First-principles data

Formula & Symmetry & Case & Theory & Formation energy from the elements [eV per atom] & measured \\
\hline
magnesium nickel iron oxide Mg3NiFe2O8 & R-3m & - & r2SCAN+U & -2.1 & - \\
LuGa3 & Pm-3m & - & DFT-r2SCAN & -0.5 & formation enthalpy = -209 kJ/mol (high-temperature direct synthesis calorimetry) \\
intermetallic Y2PtSn & Pmn21 & - & DFT-r2SCAN & -1.1 & - \\
potassium strontium iridium germanide KSrIr4Ge4 & P4/mmm & without spin polarization & DFT-r2SCAN & -0.5 & - \\